DFT results

orthorhombic Cs₂MgPb (space group Cmcm, #63), neutral vacancy on the lead sublattice, cell size N_atoms = 32 | r2SCANh (remark: doubtful: a hybrid seldom loses a moment, so this one has probably kept a false state from its start) | theoretical maximum gap around the Fermi energy: 0.357 eV | theoretical gap between the highest occupied and lowest unoccupied levels: 0.357 eV | net spin magnetisation per cell: 0.000 Bohr magnetons | largest single-site spin moment (m_max): 0.000 Bohr magnetons
monoclinic AsMg₂O₇P (space group Cm, #8) | mBJ | theoretical maximum gap around the Fermi energy: 6.486 eV | theoretical gap between the highest occupied and lowest unoccupied levels: 6.486 eV
monoclinic Cs₂NiP₂S₆ (space group P2₁/c, #14), barium atom occupying a cesium lattice site, 1 out of 8 | DSH (remark: doubtful) | theoretical maximum gap around the Fermi energy: 2.487 eV
X1-Lu₂O₅Si, gallium atom occupying a silicon lattice site, 1 out of 4 | HSE06 | theoretical maximum gap around the Fermi energy: 3.829 eV | theoretical gap between the highest occupied and lowest unoccupied levels: 1.965 eV | net spin magnetisation per cell: 1 Bohr magnetons | largest single-site spin moment (m_max): 0.562 Bohr magnetons; vs observed: undoped Lu2O5Si (C2/c): optical gap = 6.6 eV (8 K)
monoclinic ordered Cd₀.₅Zn₀.₅O (space group Cm, #8), neutral vacancy on the oxygen sublattice (site 7 of 8), cell size N_atoms = 32 | HSE06 | theoretical maximum gap around the Fermi energy: 1.391 eV | theoretical gap between the highest occupied and lowest unoccupied levels: 1.391 eV
triclinic B₂Na₂Se₇ (space group P1̄, #2) | DD-RSH-CAM | theoretical maximum gap around the Fermi energy: 2.903 eV | theoretical gap between the highest occupied and lowest unoccupied levels: 2.903 eV
rhombohedral ordered ZnS₀.₃₇₅Se₀.₆₂₅ (space group R3m, #160), neutral vacancy on the sulfur sublattice (site 1 of 3), cell size N_atoms = 48 | WC | theoretical maximum gap around the Fermi energy: 1.254 eV | theoretical gap between the highest occupied and lowest unoccupied levels: 1.254 eV
monoclinic F₁₁NaTiZr₂ (space group C2/m, #12), chlorine atom occupying a fluorine lattice site (site 1 of 5), 1 out of 22 | HSE06 | theoretical maximum gap around the Fermi energy: 4.573 eV | theoretical gap between the highest occupied and lowest unoccupied levels: 1.151 eV | net spin magnetisation per cell: 4 Bohr magnetons | largest single-site spin moment (m_max): 1.686 Bohr magnetons
Cd3Zn13Au2Se12Te6 (space group P1), close pair | N12 | theoretical maximum gap around the Fermi energy: 0.531 eV | theoretical gap between the highest occupied and lowest unoccupied levels: 0.191 eV
monoclinic C₂Ge₂Si₃Sn (space group C2, #5), gallium atom occupying a silicon lattice site (site 1 of 2), 1 out of 18 | r2SCAN+D3(BJ)-ATM | theoretical maximum gap around the Fermi energy: 0.454 eV | theoretical gap between the highest occupied and lowest unoccupied levels: 0.000 eV
tetragonal ordered Ge₀.₆₂₅Si₀.₃₇₅ (space group P4̄m2, #115), indium atom occupying a germanium lattice site (site 3 of 3), 1 out of 20 | HSE06 (remark: doubtful: the k-mesh, or the interpolation on it, may be too coarse) | theoretical maximum gap around the Fermi energy: 0.549 eV
famatinite-type In₀.₂₅Ga₀.₇₅P (space group I4̄2m, #121), neutral phosphorus-on-gallium antisite defect (site 1 of 2), cell size N_atoms = 32 | optPBE-vdW | theoretical maximum gap around the Fermi energy: 0.248 eV | theoretical gap between the highest occupied and lowest unoccupied levels: 0.000 eV